Simulation summary

cesium tetrachlorocuprate (space group Pnma, No. 62) by rVV10 -> spin magnetic moment of Cu 0.51 μ_B
Sr2SnSe5 (space group P21212) by BLYP -> formation enthalpy -1.17 eV atom⁻¹
aluminium iodide (space group P2_1/c, No. 14) by SCAN -> unit-cell parameter a 9.765 Å, unit cell dimension b 6.242 Å, length of lattice vector c 12.143 Å, unit cell parameter beta 108.03 deg
tetragonal magnesium fluoride by PBEsol -> calculated band gap E_g 6.86 eV; vs lab value: band gap 12.2 eV
V2C (space group Pbcn) by r²SCAN -> longitudinal elastic wave velocity 8.54 km s⁻¹, transverse sound speed c_T 4.62 km s⁻¹, Debye temperature T_D 694 K; vs lab value: VC0.5 (alloy, orthorhombic, Pbcn): Debye temperature 490 K (calorimetric)
Na3Sn2ClF6 (space group R-3c, No. 167) by MS2 -> unit-cell parameter a 5.712 Å, length of lattice vector c 43.194 Å; vs lab value: a = 5.741, c = 43.503 Å (296 K, X-ray diffraction)
Cs2Ag2TiS4 (space group P4_2/mcm, No. 132) by HSEsol -> formation enthalpy -1.16 eV atom⁻¹
zircon-type ytterbium orthovanadate by r2SCAN, corrected for spin-orbit coupling -> formation enthalpy -3.10 eV atom⁻¹
rhodium metal by vdW-DF2 -> C33 304 GPa, C44 130 GPa, C66 130 GPa; vs lab value: C44 184 GPa (fcc, 300 K)
chalcopyrite cadmium tin arsenide by optB86b-vdW -> unit-cell parameter a 6.155 Å, length of lattice vector c 12.070 Å; vs lab value: a = 6.092 Å (chalcopyrite, X-ray diffraction)
beryl (Be3Al2Si6O18) by PBE+D3 -> modulus of elasticity in shear (isotropic) 72.6 GPa, isotropic Young's modulus 191 GPa, isotropic Poisson ratio ν 0.316, C11 291 GPa, C12 125 GPa, C13 116 GPa; vs lab value: shear modulus 78.76 GPa (beryl, single crystal, 298 K, sample of density 2.724 g/cm3, Hill average from single-crystal elastic constants, ultrasonic pulse), Poisson's ratio 0.306 (beryl, single crystal, 298 K, sample of density 2.724 g/cm3, Hill average from single-crystal elastic constants, ultrasonic pulse), C11 308.5 GPa (hexagonal, single crystal, 298 K), C12 128.9 GPa (hexagonal, single crystal, 298 K), C13 118.5 GPa (hexagonal, single crystal, 298 K)
CaCu5-type lanthanum pentanickel by r2SCAN+D4 -> unit-cell parameter a 4.943 Å, length of lattice vector c 3.928 Å; vs lab value: a = 5.023, c = 3.983 Å (CaCu5 type)
CrB-type ZrPt by PBE -> formation enthalpy -1.11 eV atom⁻¹; vs lab value: formation enthalpy -190 kJ/mol
CsCeCdSe3 (space group Cmcm, No. 63) by vdW-DF3-opt2 -> atomic volume 32.4 Å3/atom; vs lab value: volume 32.91 Å³/atom (153 K, diffraction)
aluminum nitride by MS2 -> incompressibility 210 GPa; vs lab value: bulk modulus 210.1 GPa (wurtzite, Brillouin scattering)
KB3O5 (space group P21/c) by HSEsol -> atomic volume 11.9 Å3/atom
tetragonal LLF by B3LYP -> incompressibility 86 GPa; vs lab value: bulk modulus 85 GPa (tetragonal I4_1/a, Birch-Murnaghan fit to experimental P-V data)
GdPdBi (space group F-43m, No. 216) by optB88-vdW (remark: in its own antiferromagnetic order) -> magnetic moment per atom 0.00 μ_B/atom
low-temperature germanium disulfide (space group Fdd2, No. 43) by rVV10 -> calculated band gap E_g 2.00 eV; vs lab value: GeS2 (amorphous): optical gap 3.15 eV
titanium nitride by HSE06 -> Debye temperature T_D 967 K; vs lab value: Debye temperature 636 K (B1, calorimetric, computed per mole of metal atoms, not per mole of all atoms, low-temperature specific heat)
CaPtO3 (space group Cmcm) by LAK -> modulus of elasticity in shear (isotropic) 78.8 GPa, isotropic Young's modulus 203 GPa, isotropic Poisson ratio ν 0.290, C11 354 GPa, C12 95.6 GPa, C13 63.8 GPa
orthorhombic dinickel silicide by r2SCAN0 -> modulus of elasticity in shear (isotropic) 86.9 GPa, isotropic Young's modulus 230 GPa, isotropic Poisson ratio ν 0.325, C11 220 GPa, C12 192 GPa, C13 164 GPa; vs lab value: Young's modulus 160.88 GPa
tetragonal CsPb2Br5 by HSE06+D3 -> unit-cell parameter a 8.381 Å, length of lattice vector c 14.850 Å; vs lab value: a = 8.48, c = 15.25 Å (body-centered tetragonal, 300 K)
cesium bismuth bromide (space group P-3m1, No. 164) by PBE -> calculated smallest direct gap 2.61 eV; vs lab value: optical gap 2.58 eV (layered vacancy-ordered triple perovskite, powder, 300 K, diffuse reflectance)
rhombohedral antimony by OFR2 -> calculated band gap E_g 0.00 eV; vs lab value: Sb (amorphous): band gap 0.1 eV
quicklime, at the r²SCAN equilibrium geometry by PBEsol-1/2 -> calculated smallest direct gap 6.59 eV; vs lab value: smallest direct gap 7.08 eV (assigned to Γ though others put the least direct gap at X, at an unstated temperature)
cadmium chromium selenide spinel by PBE+U -> modulus of elasticity in shear (isotropic) 24.1 GPa, isotropic Young's modulus 63.8 GPa, isotropic Poisson ratio ν 0.325, C11 82.6 GPa, C12 49.9 GPa, C13 49.9 GPa
KI (space group Fm-3m) by r2SCAN0 -> transverse optical phonon frequency at the Γ point 100 cm⁻¹; vs lab value: zone-centre TO phonon 100.8 cm⁻¹ (NaCl structure, hyper-Raman)
tetragonal thallium indium ditelluride (space group I4/mcm, No. 140), using the r2SCAN-rVV10 relaxed structure by DD-r2SCANH with spin-orbit coupling -> calculated smallest direct gap 1.07 eV
bis-boronic acid (space group P2_1/c, No. 14) by r2SCANh -> calculated band gap E_g 6.07 eV
vacancy-ordered double perovskite cesium hexaiodostannate by B3LYP (remark: without LO-TO splitting) -> highest Γ-point phonon frequency 147 cm⁻¹
ReCl3 (space group R-3m) by r²SCAN -> formation enthalpy -0.88 eV atom⁻¹; vs lab value: formation enthalpy -264 kJ/mol, or -0.684 eV/atom (298 K)